First-principles data

Formula & Symmetry & System & experiment & Functional & Remark & Result \\
\hline
Sb4AsPS4 & Cm & - & - & PET-OMAD-S (machine-learned potential) & - & shear modulus (Hill average) 22.47 GPa; Young's modulus (Hill average) 55.28 GPa; highest zone-centre vibration of the computed cell 334.1 cm⁻¹; energy of mixing from Sb2AsS2 and Sb2PS2 in the C2/m structure 3.678 meV/atom \\
ZrTaC2 & R-3m & (10-10) surface, 3.7 Å film & - & DFT-PBEsol & - & mean distance to the nearest neighbour 2.126 Å; distance between the film's outermost nuclei 2.425 Å; shortest distance between two atoms 2.056 Å \\
Ni$_2$YB$_2$C & #139 & - & - & DFT-r2SCAN & - & density of states within about 0.4 eV of the Fermi level 0.377 states/eV per atom \\
CoCuAl & F-43m & (110) surface, 3.9 Å film & - & DFT-PBEsol & - & mean distance to the nearest neighbour 2.366 Å; distance between the film's outermost nuclei 2.636 Å; shortest distance between two atoms 2.358 Å \\
ordered CuCl$_{0.5}$I$_{0.5}$(010) surface & #26 & 7.0 Å thick film & - & DFT-PBE & - & surface energy 0.0 J/m² \\
WMoSSe3 & P3m1 & V substituting for Mo, 1 in 4 & - & DFT-PBE & doubtful: it includes the strain energy of another functional's geometry & substitution energy 0.0 eV \\
ordered In$_{0.5}$Al$_{0.5}$Bi(010) surface & #38 & 12.1 Å thick film & - & PBE+D3(BJ) & - & theoretical band gap 0.0 eV \\
B$_4$AlSb$_3$As$_2$ & #44 & - & - & PET-OMAD-S (machine-learned potential) & - & energy of formation 0.2 eV per atom \\
Ni$_4$Rh & #71 & - & - & r²SCAN+rVV10 & - & net moment 0.8 μB per atom \\
WMo3Se8 & P-6m2 & neutral W-on-Mo antisite (site 1 of 2), 48-atom cell & - & HSE06@PBE & - & theoretical widest gap near the Fermi level 1.360 eV; theoretical gap between filled and empty levels 1.360 eV \\
ordered ScGa$_{0.5}$Al$_{0.5}$O$_3$ & #146 & - & - & DFT-r2SCAN & - & theoretical widest gap near the Fermi level 5.440 eV; theoretical gap between filled and empty levels 5.440 eV \\
AlInS$_3$ & #155 & - & - & PBE+D2 & doubtful: it includes the strain energy of another functional's geometry & energy of formation -0.8 eV per atom \\
ordered Mg$_{0.5}$Cd$_{0.5}$Te(110) surface & #122 & 9.1 Å thick film & - & DFT-PBEsol & - & ionization potential 5.6 eV \\
hexagonal La$_2$O$_3$ & #164 & - & La2O3 (C-form, Ia-3): optical gap 5.6 eV (film, onset of strong absorption, UV absorption edge) & PBE0@PBE & doubtful & theoretical smallest direct gap 6.654 eV \\
MnFeC2O6 & R-3 & - & - & PBEsol+U & not the ground state & largest spin moment on one atom 4.653 μB \\
In3P2As & Imm2 & - & - & DFT-PBEsol & doubtful: the gap is so narrow that the bands may be inverted & mean electron mass 0.02 electron masses \\
InCuO$_2$(11$\bar{2}$0) surface & #156 & 5.2 Å thick film & - & DFT-PBE & - & surface energy 0.6 J/m² \\
Sn2SSe & - & sheet & - & DFT-PBEsol & - & lattice constant a 4.126 Å; lattice constant b 4.235 Å; mean distance to the nearest neighbour 2.627 Å; height between the outermost atoms 2.767 Å; mean distance from Sn to its 3 nearest neighbours 2.749 Å \\
GeSi$_2$N$_4$ & #6 & neutral missing germanium atom (site 2 of 2), 28-atom host supercell & - & DFT-PBEsol & doubtful & largest spin moment on one atom 0.673 μB \\
Au$_2$Ti & - & (001) thin film, film thickness ~13 Å & - & WC & doubtful: the cells may be in different spin or electronic states, so their differences needn't come from the stated change & net moment 0.0 μB per atom \\
AlInCdO$_4$ & #160 & neutral missing oxygen atom (site 3 of 4), 28-atom simulation cell, with respect to the elemental phases & - & WC & doubtful: it includes the strain energy of another functional's geometry & defect formation energy 5.3 eV \\
AlZr$_3$ & - & (0001) thin film, film thickness ~10 Å & - & optB88-vdW & - & density of states within about 0.2 eV of the Fermi level 1.496 states/eV per atom \\
Ti3NbSi8 & Amm2 & As substituting for Si (next to 2 Nb, 4 Si and 2 Ti), 12.5% As & - & PW91 & - & density of states within about 0.4 eV of the Fermi level 0.432 states/eV per atom \\
ordered Ba$_{0.5}$Ca$_{0.5}$F$_2$(11$\bar{2}$0) surface & #166 & 6.2 Å thick film & - & DFT-PBEsol & - & surface energy 0.4 J/m² \\
ordered In$_{0.5}$Ga$_{0.5}$Se(110) surface & #123 & 11.5 Å thick film & - & DFT-PBE & - & surface energy 0.2 J/m² \\
NaAgCo2O4 & C2/m & (010) surface, 5.7 Å film & - & DFT-PBEsol & - & surface energy 1.5 J/m² \\
In2GaAs2Sb & Imm2 & - & - & revTPSS & doubtful: it includes the strain energy of another functional's geometry & energy of formation -0.2 eV per atom \\
orthorhombic TaLaO$_4$(010) surface & - & 22.0 Å thick film & - & DFT-PBEsol & - & mean distance to the nearest neighbour 2.021 Å; distance between the film's outermost nuclei 20.33 Å; shortest distance between two atoms 1.874 Å \\
Pt$_3$TeSe$_5$ & #156 & chlorine on the selenium site (site 4 of 5), doped with 20% chlorine & - & DFT-r2SCAN & - & density of states within about 0.4 eV of the Fermi level 0.417 states/eV per atom \\
zinc blende ZnS(110) surface & #216 & 17.0 Å thick film & ionisation energy 7.5 eV ((110) face, photoemission) & DFT-PBEsol & - & ionization potential 6.0 eV \\
ordered Hf$_{0.5}$Ti$_{0.5}$Si$_2$(110) surface & #22 & 8.5 Å thick film & - & DFT (LDA) & doubtful: it includes the strain energy of another functional's geometry & surface energy 2.4 J/m² \\
Co3NiSi8 & Cmmm & neutral Co vacancy (site 2 of 2), 24-atom cell & - & DFT-PBEsol & - & density of states within about 0.4 eV of the Fermi level 0.264 states/eV per atom \\